First-principles data

compound; symmetry; system; method; volume per atom [Å^3/atom]; expt.
MoFe4; Fmmm, orthorhombic; -; PET-OMat-S (machine-learned potential); 12.3; -
VNi; P21/m, monoclinic; -; r2SCAN+rVV10; 11.5; -
Bi2ScAlO6; R-3; -; DFT-PBEsol; 12.1; -
Be2Zn2TeS3; Pm, monoclinic; -; DFT-PBEsol; 18.5; -
ordered BeTe0.5Se0.5; Cmmm, orthorhombic; -; DFT-PBEsol; 20.3; -
Cs2LiAgThO4; Cm, monoclinic; -; DFT (r2SCAN); 19.1; -
TeS3; R-3c, rhombohedral; -; DFT (r2SCAN); 21.6; -
TaMoCoPt; P-1, triclinic; -; hybrid DFT (HSE06); 14.4; -
Fe3Ge; Pm-3m; -; DFT-PBEsol; 11.5; Fe3Ge (P63/mmc): volume 12.21 Å³/atom (diffraction)
BaAu3Ag2; P6/mmm, hexagonal; -; DFT (r2SCAN); 22.3; -
Nb2Fe3Co; R-3m, rhombohedral; -; DFT-PBEsol; 12.4; -
Ag3VTe4; P-43m, cubic; (110)-plane biaxial strain: -1%; hybrid DFT (HSE06); 33.9; -